When orthorhombic HfS₂ (No. 60) is calculated with Hartree-Fock+SOC, the cell volume per atom is 24 Å³ per atom. We ran HSE06 on Y2CuAgSn (Pm) (remark: doubtful: the cell and its end members may not have kept one structure) and found that its ΔE_mix vs. Cmmm Y₂Cu₂Sn and Cmmm Y₂Ag₂Sn is 8.787 meV atom⁻¹. We ran PBEsol on hexagonal Ni₂YZn (No. 194) and found that its intrinsic resistivity at 300 K is 18 μΩ-cm. We ran r²SCAN+SOC on monoclinic CN₃Ta₄ (No. 6) and found that its average DOS within approximately ±0.2 eV of the Fermi level is 0.416 states/eV per atom. When monoclinic C₃Si₃Sn₂ (No. 6) (under biaxial strain of +1% in the (100) plane) is calculated with HSE06, the average DOS within approximately ±0.2 eV of the Fermi level is 0.157 states/eV per atom, the energy relative to the unstrained structure is 2.031 meV atom⁻¹ and the average in-plane stress (tensile positive) is 2.182 GPa. We ran LDA on trigonal Ge₄SeTe₇ (No. 156) (remark: doubtful: the cell and its end members may not have kept one structure) and found that its ΔE_mix vs. P3̄m1 GeTe₂ and P3̄m1 GeSe₂ is 4.490 meV atom⁻¹. When W5Al (P4/mmm) (on the lattice of Cr5Al) is calculated with PBEsol, the theoretical band-gap energy is 0.0 eV. We ran r2SCAN on tetragonal Cr₃Cu₂ (No. 139) (pressure: 4 GPa) (remark: doubtful) and found that its lattice parameter a is 2.977 Å, its c lattice constant is 13.99 Å, its mass per unit volume is 7.581 g/cc, its average nearest-neighbor distance is 2.507 Å and its average first-shell bond length around the Cr site is 2.678 Å. When Mg2Cd3ZnO6 (C2) is calculated with PBEsol0, the polycrystalline shear wave velocity is 2.317 km s⁻¹ and the ΘD (elastic) is 305.8 K. When tetragonal HfLiSc₂ (No. 123) is calculated with HSE06, the bulk modulus K is 41 GPa. We ran HSE06 on rhombohedral Li₃NbS₃Te (No. 160) (under biaxial strain of +2% in the (0001) plane) and found that its theoretical lowest direct band-gap energy E_dir is 3.373 eV. We ran PBEsol on triclinic AsGaSSe₃ (No. 1) and found that its lattice parameter a is 5.531 Å, its cell length b is 5.608 Å, its c lattice constant is 6.193 Å, its mass per unit volume is 4.540 g/cc and its average nearest-neighbor distance is 2.296 Å. We ran AM05 on trigonal Al₄AsSb₃ (No. 156) (remark: doubtful: it includes the strain energy of another functional's geometry) and found that its E_form is -0.1 eV/atom. We ran PBEsol on monoclinic O₄SbV (No. 5) and found that its theoretical band-gap energy is 2.3 eV. We ran AM05 on cubic AlCr₂Mo (No. 225) and found that its average DOS within approximately ±0.2 eV of the Fermi level is 0.547 states/eV per atom, its mean Fermi speed is 2.105 10⁵ m/s, its spin polarization P close to the Fermi level is -6.19 % and its maximum local spin moment is 1.589 Bohr magnetons. When NbRh (P4/mmm) is measured, the volume is 15.38 Å³/atom (diffraction). We ran optPBE-vdW on monoclinic NbRh (No. 10) and found that its cell volume per atom is 16 Å³ per atom. We ran BEEF-vdW on triclinic Ga₄S₃Se₂Te (No. 1) and found that its E_form is -0.6 eV/atom. We ran HSE06 on tetragonal Mg₆NiPd₄Pt (No. 139) (+0.8% [001] uniaxial strain) and found that its average DOS within approximately ±0.4 eV of the Fermi level is 0.237 states/eV per atom, its energy relative to the unstrained structure is 0.236 meV atom⁻¹ and its tension-positive uniaxial stress is 0.698 GPa. We ran r²SCAN+D3(BJ)-ATM on monoclinic As₂NaO₇Y (No. 5) (-2% [100] uniaxial strain) and found that its average ε∞ is 2.906 and its long-wavelength refractive index n∞ averaged over polarisation directions is 1.705. When orthorhombic C₄MoTa₂V (No. 25) is calculated with SevenNet-l3i5 (machine-learned potential), the VRH shear modulus G is 147.4 GPa, the E_VRH is 364.9 GPa, the polycrystalline Poisson's ratio ν (Hill average) is 0.238, the isotropic aggregate VP is 6.288 km s⁻¹, the polycrystalline shear wave velocity is 3.687 km s⁻¹ and the ΘD (elastic) is 552.9 K. When Li2ClI (I-42d) (+1.5% biaxial strain in the (001) plane) is calculated with vdW-DF3-opt1, the theoretical lowest direct band-gap energy E_dir is 4.360 eV. We ran HSE06 on tetragonal HgSc₈ZnZr₂ (No. 139) (remark: without LO-TO splitting) and found that its maximum zone-center phonon frequency (no LO-TO splitting) is 222 cm-1. Experiment gives unstrained SrIn2O4 (tunnel structure, Pnma) a band gap of 3.6 eV. We ran PBEsol on SrIn2O4 (Pnma) (-3% biaxial strain in the (010) plane, other dimensions held) and found that its theoretical band-gap energy is 2.2 eV. We ran vdW-DF3-opt2 on tetragonal AlB₂InN₄ (No. 82) and found that its theoretical band-gap energy is 3.1 eV.